Compound & Symmetry & measured & Method & Mean atomic volume [A^3/atom] \\
\hline
rock-salt LaAs & Fm-3m & volume 28.72 Å³/atom (diffraction) & PBE & 30 \\
Co1 Si1 V1 & Pnma, #62 & volume 12.23 Å³/atom (293 K, diffraction) & PET-OMAD-S (machine-learned potential) & 12 \\
Hg1 Te4 Zn3 & P-43m, #215 & - & PBEsol+D3(BJ)-ATM & 28 \\
Mo1 Se1 Te1 & P-3m1, #164 & - & PET-OMat-S+D3(BJ) (machine-learned potential) & 22 \\
Mo2 S4 Se2 V1 & Cm, #8 & - & PBE+D3(BJ) & 18 \\
TiPdSi2 & P21/m & - & PBEsol & 15 \\
ScAlN2 & P-4m2 & - & PBE & 13 \\
C3 Ge1 Si4 & P3m1, #156 & - & GFN1-xTB (tight binding) & 14 \\
palladium ditelluride & Pa-3, #205 & PdTe2 (P-3m1): volume 23.90 Å³/atom (113 K, diffraction) & PBEsol & 24 \\
Br1 Cl1 K2 & R-3m, #166 & - & MACE-MPA-0+D3(BJ) (machine-learned potential) & 33 \\
Bi3 Sr1 & Pm-3m, #221 & - & vdW-DF-cx & 32 \\
calcium zirconate & Imma, #74 & CaZrO3 (Pm-3m): volume 12.99 Å³/atom (diffraction) & SevenNet-l3i5 (machine-learned potential) & 14 \\
Cl8 Hg3 S2 Sb2 & C2/m, #12 & - & rVV10 & 27 \\
Ca1 O6 Sr1 Ti2 & I-42m, #121 & - & MACE-MPA-0 (machine-learned potential) & 12 \\
trigonal tellurium & - & volume 34.00 Å³/atom (diffraction) & LDA & 31 \\
AlBPN & I212121 & - & r²SCAN+D3(BJ) & 11 \\